Calculated properties

SevenNet-0 (machine-learned potential) predicts that CaIrSi3 (space group I4mm) has a formation energy per atom of -0.7 eV/atom.
DFT (PBEsol) predicts that rhombohedral Ta₂Nb₂WC₅ (space group R-3m, no. 166) ((0001) in-plane biaxial strain of -2%) has an atomic volume of 11 Å3/atom.
MACE-MPA-0 (machine-learned potential) predicts that triclinic MnAlO₃ (space group P-1, no. 2) ((001) in-plane biaxial strain of +2.4%) has an atomic volume of 10 Å3/atom.
PET-OMAD-S (machine-learned potential) predicts that rhombohedral Zr₂Rh₄AlSb (space group R-3m, no. 166) has an atomic volume of 16 Å3/atom.
DFT (PBEsol) predicts that GaAlNP (space group P3m1) (+3% uniaxial strain along [0001], other dimensions held) has a strain energy E_s of 10.23 meV/atom and a tension-positive uniaxial stress of 7.201 GPa.
DFT (PBE) predicts that monoclinic Ca₂WMoO₈ (space group C2, no. 5) (remark: doubtful) has a harmonic average of the effective mass of holes over crystal directions of 3.550 m0.
r2SCAN meta-GGA gives cubic Ag₂LiScCl₆ (space group Fm-3m, no. 225) an atomic volume of 23 Å3/atom.
optB88-vdW predicts that monoclinic Fe₂GaAs (space group P2₁, no. 4) ((001) in-plane biaxial strain of -1%) has a N(E) within ~0.2 eV of E_F of 0.999 states/eV per atom.
DFT (PBE) predicts that tetragonal BaCaTi₂O₆ (space group P4/mmm, no. 123) (+2% [001] uniaxial strain) has a strain energy E_s of 3.659 meV/atom and a tension-positive uniaxial stress of 4.582 GPa.
DFT (PBE) gives GaPb3 (space group P63/mmc) (+3% biaxial strain in the (0001) plane) a N(E) within ~0.2 eV of E_F of 0.596 states/eV per atom and a mean in-plane stress (negative in compression) of 1.546 GPa.
MACE-MPA-0 (machine-learned potential) predicts that PbNbO3 (space group Pm-3m) has a formation energy per atom of -2.1 eV/atom.
DFT (PBEsol) gives trigonal NaLiNbSe₂ (space group P3m1, no. 156) (remark: doubtful: it includes the strain energy of another functional's geometry) a formation energy per atom of -0.7 eV/atom.
SevenNet-l3i5 (machine-learned potential) gives tetragonal VNbO₄ (space group P-4m2, no. 115) an atomic volume of 10 Å3/atom.
DFT (PBE) gives Li5PS4Cl2 (space group Amm2) an effective mass of electrons of 1.25 m0.
DFT (PBEsol) gives rhombohedral MgZnHfSnO₆ (space group R3, no. 146) (+1.2% [0001] uniaxial strain) an atomic volume of 11 Å3/atom.
DFT (PBE) predicts that orthorhombic LuY₂N₃ (space group Immm, no. 71) (remark: doubtful: the gap is so narrow that the bands may be crossed or inverted) has a theoretical min. direct gap of 0.587 eV.
vdW-DF gives rhombohedral AuSbS₂ (space group R3m, no. 160) (remark: doubtful) a harmonic average of the effective mass of holes over crystal directions of 0.178 m0.
revPBE predicts that α-tantalum hemicarbide ((0001) in-plane biaxial strain of -0.5%) has a strain energy E_s of 1.230 meV/atom and a mean in-plane stress (negative in compression) of -2.756 GPa.
DFT (PBE) gives a 2D sheet of CuSnO₂ a unit-cell edge length a of 3.840 Å, a nearest-neighbor distance averaged over all atoms of 2.029 Å and a height difference Δz between the highest and lowest atoms of 1.545 Å.
PBE+D3(BJ) gives hexagonal ordered W₀.₅Mo₀.₅Se₂ (space group P-6m2, no. 187) (remark: without LO-TO splitting) a highest Γ-point phonon frequency of 349 cm-1.
EAM (force field) gives Co5Pd (space group R32) (-1% uniaxial strain along [1-100]) an atomic volume of 12 Å3/atom.
DFT (PBEsol) predicts that hexagonal Cu₃Sn (space group P6₃/mmc, no. 194) (-1.5% [1-100] uniaxial strain) has a tension-positive uniaxial stress of -1.068 GPa.
DFT-LDA gives R-niobia (space group C2/m, no. 12) ((001) in-plane biaxial strain of -1%) an atomic volume of 13 Å3/atom. In experiments on unstrained Nb2O5 (C2/m), the volume is 14.64 Å³/atom (diffraction).
DFT (PBE) predicts that monoclinic zirconium oxide (space group P2₁/c, no. 14) has a unit-cell edge length a of 5.176 Å, a cell parameter along the b axis of 5.228 Å, a c of 5.364 Å, a ρ of 5.721 g/cm³, a nearest-neighbor distance averaged over all atoms of 2.088 Å and a β angle of the conventional unit cell of 99.68 °. Experiment gives it a = 5.151, b = 5.212, c = 5.317 Å (high-resolution neutron powder diffraction, on the paper's own axes) and a density of 5.826 g/cm³ (baddeleyite).
PBE+D3(BJ) gives monoclinic ordered SnS₀.₅Se₁.₅ (space group P2/m, no. 10) a shortest bond length from Se to its first coordination sphere of 2.713 Å and a longest Se–X distance (X = first-shell neighbor) of 2.722 Å.
MS2 gives Fe2C (space group Pnnm) (no spin) a N(E) within ~0.2 eV of E_F of 1.469 states/eV per atom.
DFT (PBE) predicts that trigonal Na₂CoCrO₄ (space group P-3m1, no. 164) (remark: doubtful) has a harmonic average of the effective mass of holes over crystal directions of 6.830 m0 and a maximum local spin moment of 2.828 μB.
EAM (force field) gives orthorhombic Fe₂CuNi₅ (space group Pmmm, no. 47) an atomic volume of 11 Å3/atom.
revPBE+D3(BJ)+SOC gives hexagonal AgCuN (space group P-6m2, no. 187) an atomic volume of 13 Å3/atom.
PET-MAD-S 1.6 (machine-learned potential) predicts that monoclinic Na₆ZnCd₂ (space group C2/m, no. 12) has a Hill-averaged shear modulus G_H of 6.78 GPa, a Young's modulus E in the Hill approximation of 17.76 GPa, a Voigt-Reuss-Hill Poisson ratio ν_VRH of 0.309, a longitudinal wave velocity of the polycrystalline aggregate of 2.974 km/s, a v_t (polycrystal) of 1.565 km/s and a θ_D from elastic constants of 170.5 K.
EAM (force field) gives monoclinic Fe₂PtPdNi₈ (space group Pm, no. 6) an atomic volume of 12 Å3/atom.
DFT (PBEsol) predicts that tetragonal Sr₂Mn₂ZnSn₃ (space group I4mm, no. 107) (with the lattice vectors of Sr₂Mn₂ZnBi₃) has a total DOS at the Fermi energy of 0.733 states/eV per atom, a spin polarization near the Fermi level of -18.07 % and a maximum local spin moment of 3.308 μB.